Simulation summary

F6TaTl [#148]
functional: HSE06 hybrid DFT
computed Eg: 6.27 eV

InSe grown at 650 °C (anion share 0.8) with Cd at a doping level of 10^17.45 cm⁻³
functional: HSE06 defect energies with PBEsol spin-orbit shift
acceptor binding energy: 0.137 eV

CuSe3TlZr [#63]
functional: r2SCAN meta-GGA
crystallographic density Dx: 6.84 g/cm3
ΔE vs. competing phases: -19 meV/atom
atomisation energy per atom: 4.24 eV/atom

CeHP (10-10) [#194]
functional: r²SCAN+rVV10
valence band maximum below the vacuum level: 4.49 eV

BaCd2Pt (112) [#63]
functional: GGA-PBE
E_surf: 0.54 J m-2

KI (potassium iodide) [#194]
functional: r²SCAN+rVV10
mean atomic volume: 43.4 Å^3/atom
measured: KI (Fm-3m): volume = 43.78 Å³/atom (diffraction)

Mg4O12Pb3Ti [#146]
functional: r²SCAN+rVV10
computed Eg: 1.87 eV

GeLaRh3 [#99]
functional: r2SCAN meta-GGA
magnetization M: 0.00 μB per atom

C2CoTb [#38]
functional: r2SCAN meta-GGA
enthalpy of formation: -0.39 eV/atom

CoCsSn4 (001) [#140], alternative slab cut, spin polarization off
functional: GGA-PBE
E_surf: 0.30 J m-2

Si: the Si(001) surface with 1 Ge, 1 P and 3 H added, structure 790b6d
functional: PBEsol
energy relative to the starting structure: -0.48 eV

NbO4Tl [#13]
functional: r2SCAN meta-GGA
enthalpy of formation: -2.04 eV/atom